Computed values

According to DFT-HSE06, ScPdF6 in P-1 has a volume per atom of 14.9 Å³ per atom. At the r2SCAN+rVV10 level, Cr3Co4Zn in R-3m shows a volume per atom of 11.2 Å³ per atom. According to optB88-vdW, AsS2 in C2 has a volume per atom of 23.2 Å³ per atom. At the rVV10 level, FePd3 in P4/mmm shows a volume per atom of 15.1 Å³ per atom. At the SOGGA level, Ta4W in R-3m (-4.5% uniaxial strain along [11-20]) shows a volume per atom of 16.9 Å³ per atom. According to MACE-MPA-0 (machine-learned potential), CsCl-type TiRu has a volume per atom of 14.6 Å³ per atom. In the lab, TiRu (Pm-3m) shows a volume of 14.42 Å³/atom (diffraction). At the PET-OMat-S (machine-learned potential) level, MgSn2ZnSe4 in P-42m shows a volume per atom of 31.6 Å³ per atom. At the DFT-PBEsol level, Pt2AuZn3 in P4/mmm (at 3 GPa) shows a volume per atom of 14.2 Å³ per atom. At the DFT-r2SCAN level, Li3Ag2HgAt6 in P31m shows a volume per atom of 39.6 Å³ per atom. At the rVV10 level, ZrGe2S2Se4 in C2 shows a volume per atom of 23.9 Å³ per atom. According to DFT-PBEsol, V2InN in P63/mmc has a volume per atom of 12.8 Å³ per atom. According to PET-OMat-S (machine-learned potential), In4GaAsSb4 in Imm2 (under biaxial strain of +1.2% in the (001) plane) has a volume per atom of 34.2 Å³ per atom. According to r2SCAN+D3(BJ), Se in Cmcm has a volume per atom of 29.2 Å³ per atom. In experiments on Se (P21/c), the volume is 30.28 Å³/atom (diffraction). At the DFT (LDA) level, L12 PtNi3 shows a volume per atom of 11.3 Å³ per atom. At the DFT-r2SCAN level, RbKSr2Sb2 in P4mm shows a volume per atom of 45.2 Å³ per atom. At the Stillinger-Weber (force field) level, ZnCdSSe in Cm (-1% biaxial strain in the (001) plane) shows a volume per atom of 23.5 Å³ per atom. At the MACE-MPA-0 (machine-learned potential) level, Ir2C in Pnnm shows a volume per atom of 12.3 Å³ per atom. At the HISS level, In4BNP4 in R3m shows a volume per atom of 20.2 Å³ per atom. According to DFT-r2SCAN, LiSnAs in R-3m (under biaxial strain of -2% in the (10-10) plane) has a volume per atom of 21.7 Å³ per atom. According to DFT-r2SCAN, BaAl2O4 in C2 (remark: doubtful) has a volume per atom of 14.9 Å³ per atom. Experiment gives BaAl2O4 (P6322) a volume of 14.88 Å³/atom (diffraction). At the DFT-HSE06 level, MnSnN2 in I-42d (remark: not the ground state) shows a volume per atom of 14.3 Å³ per atom. According to DFT-HSE06, WMo3N4 in P3m1 has a volume per atom of 11.5 Å³ per atom. At the DFT (LDA) level, CaMg2Bi2 in P-3m1 (under biaxial strain of -1.5% in the (0001) plane) shows a volume per atom of 28.0 Å³ per atom. Experiment gives unstrained CaMg2Bi2 (P-3m1) a volume of 29.57 Å³/atom (173 K, diffraction). At the MS-PBEl level, Zr2N2Te in P6_3/mmc shows a volume per atom of 16.8 Å³ per atom. At the mBEEF level, Ca2STe in R3m shows a volume per atom of 38.2 Å³ per atom. According to TM, NaAgTe in Cmme has a volume per atom of 30.0 Å³ per atom. At the DFT-r2SCAN level, KNbO3 in P4mm (-4.5% uniaxial strain along [001]) shows a volume per atom of 12.6 Å³ per atom. In the lab, unstrained KNbO3 (P4mm) shows a volume of 12.98 Å³/atom (diffraction). At the HSE06+D3(BJ) level, NbCdI4 in C2/m (remark: doubtful: the cells may be in different spin or electronic states, so their differences needn't come from the stated change) shows a volume per atom of 31.0 Å³ per atom. At the GAM level, BaScAgSe3 in Cmcm shows a volume per atom of 27.5 Å³ per atom. According to DFT-PBEsol, La2In2Si3Ge in P3m1 has a volume per atom of 23.3 Å³ per atom. At the DFT-r2SCAN level, ZrSc in Pmma (1/1 superlattice) shows a volume per atom of 23.8 Å³ per atom. According to PET-OMat-S (machine-learned potential), Zr2Co2Au in Immm has a volume per atom of 16.5 Å³ per atom.